Computed values

Cd6SSe4Te(1 0 0) surface (C2), 6.5 Å thick film / LDA / IP: 5.7 eV
ordered Sr0.8Ca0.2O(1 1 0) surface (I4/m), 11.3 Å thick film / HISS / IP: 4.7 eV
Na2Li2PbSb2, (10-11) film, about 8 Å thick (on the ordered crystal's own axes) / PBEsol / IP: 3.7 eV
CdGeK2Se4, (100)-oriented film, ca. 8 Å thick, in the ordered crystal's own setting, outermost Se sites occupied by Te / PBEsol / IP: 5.2 eV
InAsO4 (I41/amd), (100) surface, 10.3 Å film / WC / IP: 7.7 eV
Pt3S2Se3Te (Cm), free-standing 2D crystal, layer number N = 1 / LDA (remark: doubtful) / IP: 5.5 eV
KP (potassium monophosphide) (P212121), (1 0 0) face, 6.0 Å thick film / r²SCAN / IP: 2.7 eV
SiP (silicon monophosphide) (R3m), free-standing 2D crystal, N = 4 layers / rVV10 (remark: doubtful) / IP: 5.2 eV
Mg2ZnS2Se (Cmc21), (100) surface, 11.9 Å film / r²SCAN+D4 / IP: 6.2 eV
CaSnO3 (calcium metastannate) (R-3), (10-11) face, 4.5 Å thick film / HISS+SOC / IP: 6.1 eV; vs experiment: CaSnO3 (Pnma): ionisation energy = 8.207 eV (film, 17 nm, in situ UPS)
AgCl (R3m), (11-20) surface, 6.3 Å film / HISS / IP: 7.9 eV; vs experiment: AgCl (Fm-3m): ionisation energy = 6 eV (photoemission threshold)
CdHg4STe4 (Imm2), (010) surface, 11.3 Å film / r²SCAN / IP: 5.1 eV
IMgSbSe2(1 0 0) surface (C2/m), 6.6 Å thick film / LDA / IP: 5.6 eV
Mn3NaO6(0 1 0) surface (C2/m), 12.6 Å thick film / r²SCAN+rVV10 / IP: 4.3 eV
K2YO6I (Fm-3m), (110) surface, 11.6 Å film / PBEsol / IP: 5.6 eV
ordered PbS0.5Se0.25Te0.25(10-10) surface (R-3m), 6.2 Å thick film / HSE06 / IP: 4.8 eV
AlSbTeZn(11-20) surface (R3m), 6.5 Å thick film / LDA / IP: 5.3 eV
Pb4Se2SnTe3(1 0 0) surface (I4mm), 4.4 Å thick film / r²SCAN / IP: 4.9 eV
SiC (R3m), sheet, 2 layers / rVV10 (remark: doubtful) / IP: 4.9 eV; vs experiment: SiC (phase not stated): ionisation energy = 6.5 eV (approximate value)
AsGePZn(0 1 0) surface (Cc), 7.8 Å thick film / WC / IP: 5.2 eV
CoPTe (P21/c), (010) surface, 5.8 Å film / LDA / IP: 5.0 eV
BiBr4Te2 (P-1), free-standing 2D crystal, layer number N = 1 / SCAN+rVV10 / IP: 6.8 eV
O4VZn2(1 0 0) surface (C2/m), 10.2 Å thick film / PBEsol / IP: 4.5 eV
ILaPt (P-3m1), free-standing 2D crystal, N = 2 layers / vdW-DF-cx / IP: 5.0 eV
SrMg2F6 (P-31m), (11-20) surface, 10.5 Å film / GAM / IP: 8.3 eV
CdSe3Zn2(10-10) surface (P31m), 12.2 Å thick film / r²SCAN+D3(BJ)-ATM / IP: 5.9 eV
Ba2CuO8P2, (001)-oriented film, ~13 Å thick / r²SCAN (remark: not the ground state) / IP: 5.6 eV
SrS2O6 (strontium dithionate), free-standing 2D crystal / HSE06 / IP: 9.1 eV
anatase (titanium(IV) oxide), (1 0 1) face, 7.0 Å thick film / HSE12s / IP: 9.0 eV; vs experiment: ionisation energy = 8.07 eV ((101) face, photoelectron spectroscopy)
CaF4Mg, (001)-oriented film, ca. 8 Å thick, in the ordered crystal's own setting, outermost F sites occupied by H / r²SCAN / IP: 5.8 eV
TiSiO4 (titanium orthosilicate) (P21/c), (0 1 0) face, 8.8 Å thick film / HISS / IP: 9.6 eV
Mg2Ga2S5 (P-3m1), sheet, 1 layer / HSE06+D3 / IP: 6.1 eV